Simulation summary

Q: What does revPBE+D3 give for pyromorphite (lead chlorophosphate) (remark: of the electrons alone, at long wavelengths)?
A: The refractive index is 2.09 and the birefringence is 0.00363.
When it is measured, the refractive index is 2.05 (pyromorphite, single crystal, at 589 nm) and the size of the birefringence is 0.008 (pyromorphite, single crystal, at 589 nm).

Task: estimate the r2SCAN meta-GGA result for rhombohedral Na<sub>2</sub>Mg(CO<sub>3</sub>)<sub>2</sub> (R-3).
Answer: lattice constant a 4.929 Å and lattice constant c 16.250 Å
Measurements on it find a = 4.942, c = 16.406 Å (eitelite).

Task: estimate the rev-vdW-DF2 result for rhombohedral lanthanum aluminate.
Answer: elastic constant C33 382 GPa, elastic constant C44 114 GPa and elastic constant C66 94.7 GPa
Experimentally, LaAlO3 (R-3c) has a C33 of 411 GPa (Brillouin scattering and ultrasound), a C44 of 121 GPa (Brillouin scattering and ultrasound) and a C66 of 93 GPa (Brillouin scattering and ultrasound).

Task: estimate the G0W0 and the Wannier-Mott model, for the lowest exciton, which may be dark or indirect result for orthorhombic dicalcium germanide (r2SCAN-optimized structure) (remark: with the binding by the Wannier–Mott model).
Answer: calculated optical gap 0.94 eV

Q: What does DFT-LDA give for rhombohedral thallium bismuth sulfide (R-3m)?
A: The formation energy is -0.43 eV per atom.

Task: estimate the r2SCAN meta-GGA result for Magnéli phase V<sub>5</sub>O<sub>9</sub>.
Answer: lattice constant b 6.985 Å, lattice constant c 8.366 Å, cell angle β 74.98 degrees and cell angle γ 70.57 degrees
In experiments on it, b = 7.005 Å (four-circle X-ray diffraction, on the paper's own axes).

Task: estimate the PET-OMat (a learned potential that was trained on PBE), at its own relaxed structure and not DFT's result for Fe2P-type Pt<sub>2</sub>Ge (P-62m).
Answer: formation energy -0.35 eV per atom

Q: What does QSGW give for KGaSnSe4 (I222) (on the r2SCAN+rVV10 structure)?
A: The calculated band gap is 3.82 eV.
In the lab, KGaSnSe4 (β, monoclinic) shows a band gap of 1.73 eV (composition K0.996Ga1.038Sn0.963Se4).

Task: estimate the r2SCAN0 result for orthorhombic potassium triniobate (Cmcm).
Answer: formation energy -2.88 eV per atom

Q: What does revTPSS give for palladium cobaltate delafossite?
A: The volume is 10.2 Å³ per atom.

Task: estimate the evGW0 result for rhombohedral indium hydroxide (R-3) (r2SCAN-optimized structure).
Answer: calculated band gap 5.94 eV
As measured, In(OH)3 (cubic, Im-3) has a band gap of 4.99 eV (powder, UV-vis diffuse reflectance).

Task: estimate the r2SCAN0 result for monoclinic Cs<sub>2</sub>ZnGe<sub>3</sub>S<sub>8</sub> (P2<sub>1</sub>/c) (after r2SCAN+rVV10 structural relaxation) (remark: it relaxed far from the starting structure).
Answer: calculated band gap 4.10 eV
Experiment gives Cs2ZnGe3S8 (phase not stated) a band gap of 3.32 eV.

Task: estimate the SCAN result for orthorhombic chromium monoboride.
Answer: volume 8.2 Å³ per atom
Experiment gives it a volume of 8.50 Å³/atom (diffraction).

Q: What does vdW-DF2 give for portlandite calcium hydroxide?
A: The bulk modulus is 33 GPa.
In experiments on Ca(OH)2 (P-3m1), the bulk modulus is 33 GPa.

Task: estimate the r2SCANh result for orthorhombic CsYCdSe<sub>3</sub> (Cmcm).
Answer: formation energy -1.66 eV per atom

Task: estimate the SCAN result for rhombohedral Na<sub>2</sub>Ta<sub>4</sub>O<sub>11</sub> (R-3c).
Answer: calculated least direct gap 4.10 eV
As measured, Na2Ta4O11 (R-3c) has a smallest direct gap of 4.5 eV (powder, UV-vis diffuse reflectance).

Task: estimate the B3LYP result for trigonal SrBi<sub>2</sub>O<sub>6</sub> (P-31m).
Answer: lattice constant a 5.614 Å and lattice constant c 5.427 Å
When SrBi2O6 (P-31m) is measured, a = 5.541, c = 5.34 Å (diffraction).

Q: What does r2SCAN-L give for CaZn2P2 (P-3m1)?
A: The lattice constant a is 4.012 Å and the lattice constant c is 6.789 Å.
As measured, it has a = 4.038, c = 6.836 Å (CaAl2Si2 type, X-ray diffraction).

Task: estimate the revPBE+D3 result for monoclinic Na<sub>2</sub>ZnGe<sub>2</sub>S<sub>6</sub> (Cc).
Answer: volume 22.0 Å³ per atom
Experiment gives it a volume of 22.68 Å³/atom (293 K, diffraction).

Task: estimate the G0W0 and the Bethe-Salpeter equation, for the lowest exciton, which may be dark or indirect result for gamma-silicon nitride (r2SCAN-optimized structure).
Answer: calculated optical gap 5.25 eV
In the lab, Si3N4 (Fd-3m) shows a band gap of 4.8 eV (cubic spinel, powder, soft X-ray absorption and emission spectroscopy).

Q: What does r2SCAN+rVV10 give for cubic Na<sub>3</sub>Si<sub>17</sub> (Fd-3m)?
A: The lattice constant a is 14.692 Å.
In experiments on it, a = 14.717 Å (single crystal, X-ray diffraction from).

Q: What does vdW-DF3-opt2 give for D024 ZrPd<sub>3</sub>?
A: The formation energy is -0.86 eV per atom.
Experiment gives it a formation enthalpy of -338 kJ/mol.

Task: estimate the HSE06+D3 result for monoclinic Li<sub>2</sub>In<sub>2</sub>SiSe<sub>6</sub> (Cc).
Answer: lattice constant a 12.471 Å, lattice constant b 7.179 Å, lattice constant c 12.441 Å and cell angle β 110.32 degrees
Measurements on it find a = 12.621, b = 7.379, c = 12.58 Å (single crystal, 296 K, single-crystal diffraction, on the paper's own axes).

Q: What does r2SCAN+D3 give for inverse perovskite lithium barium fluoride?
A: The formation energy is -3.84 eV per atom.